Calculated properties

Q: What does HSE06+D3(BJ) give for PoTeSe₄ (P2/m)?
A: The calculated E_g is 0.63 eV.

Q: What does PBEsol give for Mn₂CuGe (P4/mmm)?
A: The calculated E_g is 0.00 eV.

Q: What does HISS give for Ge₉C (R3m) (with the lattice vectors of Si₉C)?
A: The calculated E_g is 0.00 eV.

Task: estimate the HSE06 result for NaAg4Br5 (I4/mmm).
Answer: calculated E_g 2.24 eV

Task: estimate the PBEsol result for CsKTa2O6 (Fm-3m).
Answer: calculated E_g 1.96 eV

Task: estimate the HSE06 result for PdAu₃ (I4/mmm).
Answer: calculated E_g 0.00 eV

Q: What does GW (G0W0 from HSE06) give for ordered Al₁.₅In₀.₅S₃ (R3) (with the lattice vectors of Sc₃InS₆)?
A: The calculated E_g is 2.19 eV.

Q: What does HSE06 give for wolframite-type nickel molybdate (P2/c) (biaxially strained by +1% in the (010) plane) (remark: not the ground state)?
A: The calculated E_g is 3.11 eV.
In the lab, unstrained NiMoO4 (P2/c) shows a band gap of 1.7 eV (polycrystal, 295 K, optical reflectance edge).

Q: What does HSE06 give for LaAlSe₂ (Pmn2₁)?
A: The calculated E_g is 1.65 eV.

Task: estimate the HSE06 result for MgMnC₂O₆ (R-3).
Answer: calculated E_g 5.55 eV

Task: estimate the B3PW91 result for AlBN₂ (P-4m2) (under an applied pressure of 7.5 GPa).
Answer: calculated E_g 4.33 eV

Q: What does r2SCAN give for Ti3Ir2Ga3 (P-62m)?
A: The calculated E_g is 0.00 eV.